First-principles data

According to SevenNet-l3i5 (machine-learned potential), tetragonal TiZr2Zn3 (space group P4/mmm, no. 123) (remark: doubtful: it relaxed to a cell whose proportions differ from the given one's by over 8%) has a volume of 18 Å³ per atom.
At the r2SCAN level, GaB2NAs2 (space group P3m1) shows a formation energy of -0.3 eV per atom.
According to CHGNet 0.3.0 (machine-learned potential), orthorhombic V2MoO8 (space group Cmm2, no. 35) (-1% [001] uniaxial strain) has a volume of 14 Å³ per atom. As measured, unstrained V2MoO8 (Cmm2) has a volume of 13.18 Å³/atom (diffraction).
According to BLYP+D3(BJ), rhombohedral GaAlNP (space group R3m, no. 160) (+1% isotropic strain within the (0001) plane) has a volume of 16 Å³ per atom.
At the PBEsol level, orthorhombic Ta3Mo (space group Immm, no. 71) shows a lowest optical phonon at the zone centre (negative if imaginary) of 130.3 cm⁻¹.
According to PBEsol, Ba4P2O (space group Cmce) (-1% biaxial strain in the (001) plane) (remark: without LO-TO splitting) has a highest zone-center phonon of 386 cm⁻¹.
At the optB86b-vdW level, tetragonal Sc2NbZn (space group P4/mmm, no. 123) (remark: doubtful: it includes the strain energy of another functional's geometry) shows a formation energy of -0.1 eV per atom.
At the r2SCAN level, cubic NbCo2Ti (space group Fm-3m, no. 225) shows a lowest optical phonon at the zone centre (negative if imaginary) of 204.6 cm⁻¹.
At the HSE06 level, trigonal Te (space group P3121, no. 152) (+0.5% [0001] uniaxial strain) shows a theoretical smallest direct gap of 1.016 eV. In experiments on unstrained Te (trigonal, P3121), the band gap is 0.32 eV (quoted from earlier literature).
According to r2SCAN, Ba2SrCaAu (space group P4/mmm) has a volume of 50 Å³ per atom.
According to PBEsol, tetragonal TiIr2Au (space group P4/mmm, no. 123) (lattice fixed to that of TiIr2Cu) has a phonon-limited resistivity at 300 K of 12 μΩ cm.
At the r2SCAN level, orthorhombic WMoIrCo (space group Pmmm, no. 47) shows a lowest optical phonon at the zone centre (negative if imaginary) of 124.0 cm⁻¹.
According to PBEsol, SiGeC3 (space group Cm) has a hole mass (harmonic mean over directions) of 0.327 m_e and a highest zone-centre vibration of the computed cell of 934.4 cm⁻¹.
At the PBEsol level, NbMoCN (space group R3m) shows an elastic Debye temperature of 490.0 K.
At the r²SCAN+rVV10 level, PbZn4SSe4 (space group I-4m2) shows an electron effective mass of 0.59 electron masses.
At the HSE12 level, tetragonal ScAg2Ga (space group P4/mmm, no. 123) shows a bulk modulus of 79 GPa.
At the r²SCAN+SOC level, HgZn3S4 (space group R3m) shows a formation energy of -0.8 eV per atom.
At the PBEsol level, hexagonal Mg3Sc3Pt2 (space group P-62m, no. 189) shows a volume of 20 Å³ per atom.
At the PBEsol level, trigonal LaGa3Al2 (space group P-3m1, no. 164) shows a formation energy of -0.4 eV per atom.
At the MACE-MPA-0 (machine-learned potential) level, tetragonal Zr8Pd (space group I4/mmm, no. 139) shows a volume of 22 Å³ per atom.
At the HSE06 level, orthorhombic CaMoO4 (space group Cmcm, no. 63) (lattice fixed to that of SrMoO4) shows a theoretical band gap of 5.4 eV. Measurements on unstrained CaMoO4 (I41/a) find a band gap of 3.87 eV (powder, optical band gap).
At the PET-OMAD-S (machine-learned potential) level, cubic HfPtCuZn (space group F-43m, no. 216) shows a formation energy of -0.6 eV per atom.
At the LDA level, V (space group Im-3m) (started as bcc) shows a theoretical band gap of 0.0 eV. Experimentally, V (Im-3m) has a band gap of 0 eV (a metal, no gap).
According to HSE06, monoclinic Li2Al2SeS3 (space group C2, no. 5) has a volume of 21 Å³ per atom.